First-principles data

## MoCo2B4 (Immm), -2% uniaxial strain along [001]
PET-OMat-S (machine-learned potential) results
volume per atom: 8.2 Å^3/atom
experiment: unstrained MoCo2B4 (Immm): volume 8.34 Å³/atom (diffraction)

## 3R-NbSe2 (R3m)
r2SCAN+rVV10 results
volume per atom: 22.4 Å^3/atom
experiment: volume 21.62 Å³/atom (diffraction)

## Ca3GeP (Pm-3m)
GGA-PBE results
volume per atom: 31.3 Å^3/atom

## LiTi3O4 (Cmmm), at 10 GPa
GGA-PBE results
volume per atom: 8.8 Å^3/atom

## zinc-blende SiGe (F-43m)
WC results
volume per atom: 21.3 Å^3/atom

## CdO (P42/mnm)
MACE-MPA-0+D3(BJ) (machine-learned potential) results
volume per atom: 17.4 Å^3/atom
experiment: CdO (Fm-3m): volume 12.94 Å³/atom (diffraction)

## palladium (Pd) (Cmcm)
MACE-MPA-0 (machine-learned potential) results
volume per atom: 16.2 Å^3/atom
experiment: Pd (Fm-3m): volume 14.75 Å³/atom (diffraction)

## CsCl-type ruthenium aluminide
MACE-MPA-0 (machine-learned potential) results
volume per atom: 13.6 Å^3/atom
experiment: volume 13.39 Å³/atom (diffraction)

## WMoS4 (P-6m2), +0.5% biaxial strain in the (0001) plane
MACE-MPA-0+D3(BJ) (machine-learned potential) results
volume per atom: 18.0 Å^3/atom

## tetragonal perovskite SRO (I4/mcm), -1% biaxial strain in the (001) plane
GGA-PBEsol results
volume per atom: 11.7 Å^3/atom
experiment: unstrained SrRuO3 (Pnma): volume 12.08 Å³/atom (diffraction)

## K3MnNiO4 (Cmcm)
PBE+U results
volume per atom: 17.5 Å^3/atom

## AgAu2Bi (F-43m)
GGA-PBE results
volume per atom: 21.1 Å^3/atom

## InGa5P3As3 (Pm), -4.5% uniaxial strain along [100]
GGA-PBEsol results
volume per atom: 21.7 Å^3/atom

## Pd4GeHf (P-6m2)
GGA-PBEsol results
volume per atom: 15.7 Å^3/atom

## beta′-TaRu, +1% biaxial strain in the (001) plane
GGA-PBE results
volume per atom: 16.1 Å^3/atom
experiment: unstrained TaRu (P4/mmm): volume 15.79 Å³/atom (diffraction)

## GeSiO4 (P2)
GGA-PBE results
volume per atom: 13.8 Å^3/atom